Calculated properties

Task: estimate the r2SCAN meta-GGA result for Hf2ZrGa3Al6 in Fmmm (+1.6% biaxial strain in the (001) plane, other dimensions held).
Answer: ⟨dNN⟩ 2.750 Å, shortest Al–X distance (X in the first shell) 2.749 Å and d_max from Al to its first coordination shell 3.025 Å

Q: What does HSE06 hybrid DFT give for CaZrO3 in R-3c (remark: doubtful: two programs disagree under PBEsol)?
A: The ⟨dNN⟩ is 2.132 Å.

Q: What does GGA-PBEsol give for Ca2AgO6I in R3 (+4.5% uniaxial strain along [1-100], other dimensions held)?
A: The ⟨dNN⟩ is 2.031 Å, the shortest Ag–X distance (X in the first shell) is 2.235 Å and the d_max from Ag to its first coordination shell is 2.258 Å.

Task: estimate the r2SCAN meta-GGA result for SrIrGe2 in R-3m (on the lattice of SrNiGe2).
Answer: ⟨dNN⟩ 2.629 Å and average nearest-neighbor distance at the 6-coordinate Ir site 2.478 Å

Task: estimate the HSE06+D3 result for ZrTeS4 in P2/m (+3.6% shear strain between [100] and [010]).
Answer: ⟨dNN⟩ 2.575 Å, shortest Zr–X distance (X in the first shell) 2.566 Å and d_max from Zr to its first coordination shell 2.572 Å

Task: estimate the r2SCAN meta-GGA result for Ag2NaInI4 in P2/m (on the lattice of K2NaInI4).
Answer: ⟨dNN⟩ 3.292 Å and average nearest-neighbor distance at the 6-coordinate Ag site 3.317 Å

Task: estimate the r2SCAN meta-GGA result for LaZrPd2Ge2 in P-3m1 (on the lattice of LaZrNi2Ge2).
Answer: ⟨dNN⟩ 2.609 Å and average nearest-neighbor distance at the 7-coordinate Pd site 2.668 Å

Task: estimate the r2SCAN+D3(BJ) result for ordered Hf0.2Ti0.8S0.6Se1.4 in P3m1 (on the lattice of HfSn4S3Se7).
Answer: ⟨dNN⟩ 2.574 Å and average nearest-neighbor distance at the 6-coordinate Ti site 2.569 Å

Q: What does r2SCAN meta-GGA give for Cu2Ga2SO3 in Cm (on the lattice of Cu2In2SO3)?
A: The ⟨dNN⟩ is 1.913 Å and the average first-shell bond length around the Ga site is 2.144 Å.

Q: What does GGA-PBEsol give for AgCuCo2O4 in P-6m2 (on the lattice of AgCuFe2O4)?
A: The ⟨dNN⟩ is 1.915 Å and the average nearest-neighbor distance at the 6-coordinate Co site is 1.891 Å.

Task: estimate the r2SCAN meta-GGA result for L12 Ni3Ge.
Answer: ⟨dNN⟩ 2.498 Å, lattice parameter along the a axis 3.533 Å and average nearest-neighbor distance at the 12-coordinate Ni site 2.498 Å
In experiments on it, a = 3.574 Å (polycrystal, powder X-ray diffraction).

Task: estimate the r2SCAN meta-GGA result for zinc-blende AlP in F-43m (+1.5% shear strain between [110] and [001]).
Answer: ⟨dNN⟩ 2.365 Å, shortest P–X distance (X in the first shell) 2.365 Å and d_max from P to its first coordination shell 2.380 Å

Q: What does HSE06 hybrid DFT give for ZnGaAlS2O2 in C2 (+2% biaxial strain in the (001) plane, other dimensions held)?
A: The ⟨dNN⟩ is 1.983 Å, the shortest Al–X distance (X in the first shell) is 1.785 Å and the d_max from Al to its first coordination shell is 1.785 Å.

Q: What does r2SCAN meta-GGA give for SrHfN2 in P4/nmm (on the lattice of SrTiN2)?
A: The ⟨dNN⟩ is 2.074 Å and the average nearest-neighbor distance at the 5-coordinate Hf site is 2.049 Å.

Q: What does r2SCAN meta-GGA give for GaAl5N6 in P3m1 (-3% uniaxial strain along [0001], other dimensions held)?
A: The ⟨dNN⟩ is 1.863 Å, the shortest N–X distance (X in the first shell) is 1.848 Å and the d_max from N to its first coordination shell is 1.926 Å.

Task: estimate the r2SCAN+rVV10 result for Pt2InF8 in C2/m.
Answer: ⟨dNN⟩ 1.980 Å, length of lattice vector c 5.559 Å and average nearest-neighbor distance at the 4-coordinate Pt site 1.976 Å